Simulation summary

PET-MAD, by classical dynamics run on V3C2 in Cmcm, temperature: 1600 finished: mean linear thermal expansion from 300 K to 1600 K in dynamics under a universal potential = 9.9 10⁻⁶/K
r²SCAN run on YCo12B6 in R-3m finished: bulk modulus = 215 GPa
r2SCAN+rVV10, against HSE06's band edges run on Mg4CdTe5 in P3m1, arsenic atom occupying a tellurium lattice site finished: defect's acceptor level, above the valence-band top = 0.75 eV, defect's deepest level, from the nearer band edge = 0.75 eV
the study of doping limits (r2SCAN, against HSE06's band edges) run on CaNb2O4 in Pbcm finished: n-type doping limit below the conduction-band bottom = 0.35 eV, p-type doping limit above the valence-band top = -1.20 eV
r2SCAN+rVV10 run on CaSnO3 in R-3 finished: energy of formation = -2.56 eV per atom
r²SCAN run on Ba2LaO3 in Immm, cobalt interstitial defect finished: binding energy of one added Co atom = -2.86 eV, volume that one added Co atom takes up = 17.9 Å³, change of the cell's net moment with one Co atom added = 0.00 μB
r²SCAN run on (131)-oriented YNiSi3 surface in Cmmm (remark: on (131), next to Ni) finished: barrier to splitting adsorbed H2 in r2SCAN = 0.17 eV, transition-state energy for splitting H2 in r2SCAN = -0.29 eV
G0W0@r2SCAN (with r2SCAN's spin-orbit coupling added) run on BaTe2F10 in C2/c finished: theoretical least direct gap by G0W0 with spin-orbit coupling = 8.57 eV, theoretical excess of the least direct gap over the band gap by G0W0 with spin-orbit coupling = 0.12 eV
r²SCAN run on (130)-oriented ZrTi2N4 surface in Cmcm finished: work function = 4.21 eV
r2SCAN+rVV10 run on (11-1)-oriented CaMn2Bi2 surface in P2_1/m (remark: about 0.4 eV less on a face of like energy) finished: semilocal electron affinity = 3.76 eV, semilocal ionisation energy = 3.91 eV
PBEsol run on Fe5Pt3 in Cmmm finished: energy of formation = -0.09 eV per atom
r²SCAN run on Ti4V2Ge5 in Ibam finished: volume = 15.1 Å³ per atom
HSEsol run on MnZr3(P2O7)4 in P1 finished: volume = 13.8 Å³ per atom
revTPSS run on θ-CuAl2 in I4/mcm, interstitial H finished: change of the cell's net moment with one H atom added = 0.00 μB
a learned potential (on structures that it relaxed and DFT didn't) run on CoTa2O6 in P4_2/mnm, ion: Cu, by: interstitial, directions: 1 finished: migration barrier for interstitial Cu along the easiest path, by a learned potential = 0.61 eV
HSEsol run on Ag8In8OTe7Se8 in C2 finished: density = 6.05 g/cm³, energy above competing phases = 61 meV/atom
rev-vdW-DF2 run on NbSb7F40 in P-1 finished: energy of formation = -2.33 eV per atom
r²SCAN run on MgZn3Se4 in I-42m finished: net moment = 0.00 μB per atom
r²SCAN run on Bi4V2O11 in P2_1/c finished: net moment = 0.00 μB per atom
r²SCAN run on Ho5CuS4 in C2/m, neutral copper vacancy defect, Cu-rich chemical potentials finished: defect formation energy = 0.70 eV
r²SCAN run on Er4O4S3 in Amm2 (remark: no self-trapped carrier was found) finished: hole self-trapping energy = 0.00 eV
r²SCAN run on TmYO2(O2) in Cm finished: volume = 12.5 Å³ per atom
r2SCANh run on RbPrTe4 in P4/nbm finished: density = 5.42 g/cm³, energy above competing phases = -10 meV/atom
r²SCAN run on La5AgS8 in I-4, (100) surface finished: surface energy = 0.81 J/m²
QSGW run on As2Se3 in P2_1/c finished: theoretical band gap = 2.08 eV [lab value: band gap 1.99 eV (single crystal, 10 K, electroabsorption)]
HSE06 run on Zn2SnGeP4 in I-4 finished: complexity factor of the holes in HSE06 = 2.2, hole mass in HSE06, in the lightest direction = 0.49 mₑ, hole mass in HSE06, in the heaviest direction = 0.51 mₑ, least vertical distance from the holes' band to the next, near its edge, in HSE06 = 0.00 eV, assured complexity factor of the holes in HSE06 = 2.2, assured density-of-states mass of the holes in HSE06 = 0.87 mₑ
RPBE run on (11-20)-oriented Ti3NbAl2 surface in P-3m1 finished: adsorption energy of Cl by RPBE = -2.382 eV
the study of doping limits (r2SCAN, against HSE06's band edges) run on MgZnO2 in P3m1 finished: n-type doping limit below the conduction-band bottom = -1.18 eV, p-type doping limit above the valence-band top = 0.32 eV
r2SCAN+rVV10 run on GdYPt in Pnma finished: surface energy of the lowest termination of the easiest face = 1.15 J/m², work function of the lowest termination of the easiest face = 3.02 eV
r2SCAN+rVV10 run on Li2Pb2S3 in P-3m1 finished: shear modulus = 26 GPa, Young's modulus = 67 GPa
r2SCAN+rVV10 run on Ca4Sb2Te in I-42d finished: net moment = 0.00 μB per atom
HSE06 run on MgCd4Se5 in I-4 finished: net moment = 0.00 μB per atom